Simulation summary

MoSSe3W (No. 156), neutral antisite Se on the S sublattice (Se_{S}), 24 atoms per supercell; HSE03; theoretical widest gap in the density of states around E_F 1.084 eV; theoretical gap between the highest occupied and lowest unoccupied levels 1.084 eV
aluminum indium phosphide AlIn3P4 (No. 215), Ge-on-Al substitution (Ge_{Al}), 1 out of 4; AM05; theoretical widest gap in the density of states around E_F 0.826 eV; theoretical gap between the highest occupied and lowest unoccupied levels 0.000 eV; vs lab value: AlIn3P4 (alloy, P63mc): band gap 2.05 eV (nanostructure, 300 K, cathodoluminescence)
magnesium zinc oxide Mg2ZnO3 (No. 164), neutral vacancy on the Zn sublattice (V_{Zn}), 24 atoms per supercell; DFT-PBE; theoretical widest gap in the density of states around E_F 3.236 eV; theoretical gap between the highest occupied and lowest unoccupied levels 0.000 eV
hafnium titanium sulfide Hf2TiS6 (No. 12); DFT-PBEsol; theoretical widest gap in the density of states around E_F 0.431 eV; theoretical gap between the highest occupied and lowest unoccupied levels 0.431 eV
Ge2SiN4 (I-42d), Sb substituting for Ge, 1 in 8; DFT-PBE (remark: doubtful: the moment doesn't fit the electron count, so bands are partly filled on this k-mesh); theoretical widest gap in the density of states around E_F 1.149 eV; theoretical gap between the highest occupied and lowest unoccupied levels 0.000 eV
SnSiO4 (Cmmm); PW91; theoretical widest gap in the density of states around E_F 2.209 eV; theoretical gap between the highest occupied and lowest unoccupied levels 2.209 eV
SnGeC2, sheet; DFT-PBE; theoretical widest gap in the density of states around E_F 1.817 eV; theoretical gap between the highest occupied and lowest unoccupied levels 1.817 eV
magnesium gallium aluminum oxide MgGaAlO4 (No. 74), Cu-on-Mg substitution (Cu_{Mg}), 1 out of 4; DFT-PBEsol; theoretical widest gap in the density of states around E_F 2.526 eV; theoretical gap between the highest occupied and lowest unoccupied levels 0.000 eV
θ-aluminum(III) oxide, neutral vacancy on the O sublattice (V_{O}) (site 3 of 3), 30 atoms per supercell; revTPSS; theoretical widest gap in the density of states around E_F 3.418 eV; theoretical gap between the highest occupied and lowest unoccupied levels 3.418 eV; vs lab value: undoped Al2O3 (θ, C2/m): band gap 7.4 eV
cadmium monosulfide (No. 119), ε_biaxial = +2%, strain plane (001); revPBE; theoretical widest gap in the density of states around E_F 1.069 eV; theoretical gap between the highest occupied and lowest unoccupied levels 1.069 eV; vs lab value: unstrained CdS (P63mc): band gap 2.4 eV (bulk)
indium aluminum antimonide In5AlSb6 (No. 25); r2SCAN+rVV10; theoretical widest gap in the density of states around E_F 0.368 eV; theoretical gap between the highest occupied and lowest unoccupied levels 0.368 eV
beryllium magnesium oxide BeMgO2 (No. 156); DFT (r2SCAN); theoretical widest gap in the density of states around E_F 5.189 eV; theoretical gap between the highest occupied and lowest unoccupied levels 5.189 eV
C6Si5Ti (No. 156), P-on-Si substitution (P_{Si}) (site 1 of 5), 6.67% P-doped; hybrid DFT (HSE06) (remark: doubtful: the moment doesn't fit the electron count, so bands are partly filled on this k-mesh); theoretical widest gap in the density of states around E_F 1.529 eV; theoretical gap between the highest occupied and lowest unoccupied levels 0.000 eV; total magnetic moment per cell 0.556 μ_B; max. atomic spin moment m_s 0.117 μ_B
lanthanum yttriate (No. 164), F-on-O substitution (F_{O}) (next to 4 Y), 16.7% F-doped; DFT-PBE; theoretical widest gap in the density of states around E_F 3.363 eV; theoretical gap between the highest occupied and lowest unoccupied levels 0.000 eV
schafarzikite-type zinc antimonite, Cu-on-Zn substitution (Cu_{Zn}), 1 out of 4; hybrid DFT (HSE06) (remark: doubtful); theoretical widest gap in the density of states around E_F 3.619 eV
NiS2O8 (R3), Cl substituting for O (site 4 of 8), 1 in 24; DFT (r2SCAN); theoretical widest gap in the density of states around E_F 0.201 eV; theoretical gap between the highest occupied and lowest unoccupied levels 0.201 eV